First-principles data

| crystal | symmetry | case | method | remark | result | lab value |
|---|---|---|---|---|---|---|
| Zn2SSe | R3m | +1.6% uniaxial strain along [0001] | DFT-PBEsol | - | average transverse strain -0.391 % | - |
| ThIn4C4 | I4/m | - | DFT-PBEsol | - | calculated band-gap energy 0.17 eV | - |
| Se | P3121 | +3% biaxial strain parallel to (0001), zero out-of-plane strain | PBEsol+D3(BJ) | - | lowest zone-centre optic mode frequency (negative when imaginary) 130.8 cm^-1 | - |
| LuNbO4 | P-4m2 | - | DFT-PBE | - | volume 11.5 Å^3/atom | - |
| YMnCo | Imma | (001) plane strained biaxially by -2% | DFT-PBEsol | - | longest Co bond length in the first coordination shell 2.938 Å; perpendicular strain ε_⊥ along the (001) normal 2.382 % | - |
| MgZnO2 | P3m1 | +1% biaxial strain in the (0001) plane | PET-OMAD-S (machine-learned potential) | - | strain energy 1.359 meV atom⁻¹; average in-plane stress (tensile positive) 1.808 GPa | - |
| InGaAlAs3 | Imm2 | - | PET-OMAD-S (machine-learned potential) | without LO-TO splitting | ω_max(Γ) 352 cm^-1 | - |
| InGaSb2 | P3m1 | +2% biaxial strain in the (0001) plane | CHGNet 0.3.0 (machine-learned potential) | without LO-TO splitting | ω_max(Γ) 150 cm^-1 | - |
| ZrPtS4 | P2/c | - | DFT (LDA) | doubtful: it includes the strain energy of another functional's geometry | total-energy difference E − E(ordered P2/m) -10.41 meV atom⁻¹ | - |
| Cs3NbAl2B3 | P-62m | - | DFT-PBE | - | calculated band-gap energy 0.00 eV | - |
| SnHf6Ge7 | C2/m | - | DFT-PBEsol | - | E_form -0.36 eV per atom | - |
| CsRbPb2I6 | P4/mmm | at 1.5 GPa | RPBE | - | calculated band-gap energy 1.07 eV | - |
| rock-salt RbCl | Fm-3m | - | GW (G0W0 from LDA) | - | calculated lowest direct band-gap energy E_dir 7.746 eV | band gap 8.5 eV |
| GeSi3 | P-4m2 | +3.6% biaxial strain in the (100) plane, other dimensions held | GFN1-xTB (tight binding) | without LO-TO splitting | ω_max(Γ) 385 cm^-1 | Si0.75Ge0.25 (diamond-type random alloy, Fd-3m): highest zone-centre phonon 502 cm⁻¹ (film, 300 K, Raman scattering) |
| Co2PtNi2 | R-3m | - | r²SCAN+rVV10 | - | magnetic moment per atom 1.09 μ_B/atom | - |
| Ti2Cl3I3 | Pm | [010] axis strained uniaxially by +2.25% | RPBE | doubtful: the gap is so narrow that the bands may be crossed or inverted | calculated lowest direct band-gap energy E_dir 0.146 eV | - |
| La4PdZnO8 | C2/m | - | DFT-PBE | - | calculated lowest direct band-gap energy E_dir 1.229 eV | - |
| CaPbZr2O6 | Pmm2 | at 2.5 GPa | SevenNet-0 (machine-learned potential) | - | volume 14.7 Å^3/atom | - |
| TiO2 | P3221 | -0.8% biaxial strain in the (0001) plane | Buckingham (force field) | - | strain energy 0.310 meV atom⁻¹; average in-plane stress (tensile positive) -0.297 GPa | - |
| Pt3Al7 | Im-3m | - | SevenNet-0 (machine-learned potential) | without LO-TO splitting | ω_max(Γ) 366 cm^-1 | - |
| Ge5O6 | P21/c | - | rev-vdW-DF2 | - | average Ge-site bond length (first coordination sphere) 1.936 Å | - |
| Mg2AsBr | R3m | at 2 GPa | HSE06@PBE | - | calculated band-gap energy 0.88 eV | - |
| YScIn2N4 | R-3m | -4.5% strain along [11-20], no Poisson relaxation | PBEsol0 | - | calculated lowest direct band-gap energy E_dir 3.634 eV | - |
| ScSbSeTe2 | - | two-dimensional structure | rSCAN | - | calculated band-gap energy 1.02 eV | - |
| FeCoPtNi | Pmmm | [010] axis strained uniaxially by -0.75% | EAM (force field) | - | volume 11.7 Å^3/atom | - |
| WCrO6 | P4/mmm | - | PET-OMat-S (machine-learned potential) | - | bulk modulus 141 GPa | - |
| Na4Mn4PAs3 | Pmm2 | no spin | DFT (r2SCAN) | - | N(E) within ~0.4 eV of E_F 0.796 states/eV per atom | - |
| Cs2BrI | P4/mmm | (001) plane strained biaxially by -0.5% | DFT-PBE | - | perpendicular strain ε_⊥ along the (001) normal 0.195 % | - |
| Li2TiMoO6 | R3 | - | DFT-PBEsol | - | harmonic mean of the directional hole effective masses 2.062 m_0 | - |
| NaMg4Sc | F-43m | - | SevenNet-0 (machine-learned potential) | - | bulk modulus 36 GPa | - |
| FeI2 | - | two-dimensional structure, biaxial in-plane strain ε = +2.4% | PW91 | - | N(E) within ~0.2 eV of E_F 1.180 states/eV per atom; spin polarisation near the Fermi level -99.98 %; highest spin moment of any atom 3.316 μB; strain energy 6.374 meV atom⁻¹; average in-plane stress σ_2D (+ tensile, − compressive) 0.929 N/m | - |
| Ni2Tl3O4 | Fddd | - | PBE+U | - | a 6.145 Å; b 11.45 Å; c 16.80 Å | - |